Simulation summary

Within PBE, YCoPb$_{5}$ intermetallic (space group No. 123) is found to have an electronic DOS in a window of about ±0.2 eV centered on the Fermi energy of 0.631 states/eV per atom, a spin polarisation of the electronic states near the Fermi level of -25.73 % and a largest on-site spin moment of 0.926 Bohr magnetons.

AlBP$_{2}$ (space group No. 51) was studied in rev-vdW-DF2 (remark: doubtful), where its electronic DOS in a window of about ±0.2 eV centered on the Fermi energy equals 0.033 states/eV per atom.

Within r²SCAN+rVV10, the tungsten rhenium sulfide WReS$_{4}$ (space group No. 187) (at 2 gigapascals) is found to have an electronic DOS in a window of about ±0.2 eV centered on the Fermi energy of 0.561 states/eV per atom.

Within r2SCAN, the tantalum niobium carbide TaNbC$_{2}$ (space group No. 123) (at 2.5 gigapascals) is found to have an electronic DOS in a window of about ±0.2 eV centered on the Fermi energy of 0.321 states/eV per atom and a Fermi-surface average of v$_{F}$ of 9.019 10⁵ m/s.

CoNi$_{2}$Pd intermetallic (space group No. 156) was studied in r2SCAN, where its electronic DOS in a window of about ±0.2 eV centered on the Fermi energy equals 1.225 states/eV per atom, its Fermi-surface average of v$_{F}$ equals 2.840 10⁵ m/s, its spin polarisation of the electronic states near the Fermi level equals -77.03 % and its largest on-site spin moment equals 2.034 Bohr magnetons.

Within r2SCAN, the platinum palladium ruthenium silicide Pt$_{2}$Pd$_{3}$RuSi$_{3}$ (space group No. 6) (uniaxially strained by -2.25% along [100], zero transverse strain) is found to have an electronic DOS in a window of about ±0.2 eV centered on the Fermi energy of 0.376 states/eV per atom and a uniaxial stress (tension positive) of -6.760 GPa.

Within LAK, Ta$_{3}$Al$_{5}$ intermetallic (space group No. 47) is found to have an electronic DOS in a window of about ±0.2 eV centered on the Fermi energy of 0.423 states/eV per atom.

When Li (Im-3m) is measured, the plasma energy is 6.4 eV (by fitting optical data). Within PBEsol, fcc Li is found to have an electronic DOS in a window of about ±0.2 eV centered on the Fermi energy of 0.493 states/eV per atom, a Fermi-surface average of v$_{F}$ of 7.949 10⁵ m/s, a direction-averaged Drude plasma frequency of 6.704 eV and a ρ × λ (directional average) of 9.279 10⁻¹⁶ Ω m².

Within WC, Bi$_{2}$SbTe$_{3}$ (space group No. 164) is found to have an electronic DOS in a window of about ±0.2 eV centered on the Fermi energy of 0.625 states/eV per atom.

HfTi3N4 (space group P4/mmm) (-1.5% biaxial strain in the (100) plane) was studied in PBE, where its electronic DOS in a window of about ±0.2 eV centered on the Fermi energy equals 0.409 states/eV per atom, its strain energy per atom equals 8.136 meV per atom and its average in-plane stress (tensile positive) equals -8.659 GPa.

BiAuNiSn intermetallic (space group No. 156) was studied in LDA, where its electronic DOS in a window of about ±0.2 eV centered on the Fermi energy equals 0.440 states/eV per atom and its Fermi-surface average of v$_{F}$ equals 7.773 10⁵ m/s.

Within PBE, the tantalum vanadium molybdenum selenide TaV$_{2}$MoSe$_{6}$ (space group No. 146) (biaxially strained by +2.25% in the (0001) plane) (remark: doubtful) is found to have an electronic DOS in a window of about ±0.2 eV centered on the Fermi energy of 0.459 states/eV per atom, a largest on-site spin moment of 1.946 Bohr magnetons, a strain energy per atom of 4.277 meV per atom and an average in-plane stress (tensile positive) of 1.518 GPa.

Within PBE, Ag$_{6}$InAu intermetallic (space group No. 123) is found to have an electronic DOS in a window of about ±0.2 eV centered on the Fermi energy of 0.269 states/eV per atom.

AuAgSn$_{2}$In$_{2}$ intermetallic (space group No. 187) was studied in PBEsol (remark: doubtful), where its electronic DOS in a window of about ±0.2 eV centered on the Fermi energy equals 0.368 states/eV per atom.

Within PBEsol, the zirconium silver zinc carbide ZrAgZnC$_{2}$ (space group No. 119) (biaxially strained by -2.4% in the (001) plane) is found to have an electronic DOS in a window of about ±0.2 eV centered on the Fermi energy of 0.423 states/eV per atom, a strain energy per atom of 14.13 meV per atom and an average in-plane stress (tensile positive) of -5.241 GPa.

the iron platinum boride Fe$_{3}$PtB$_{4}$ (space group No. 44) (same cell size and shape as Fe$_{3}$NiB$_{4}$) was studied in PBEsol, where its electronic DOS in a window of about ±0.2 eV centered on the Fermi energy equals 0.587 states/eV per atom, its spin polarisation of the electronic states near the Fermi level equals -53.61 % and its largest on-site spin moment equals 1.104 Bohr magnetons.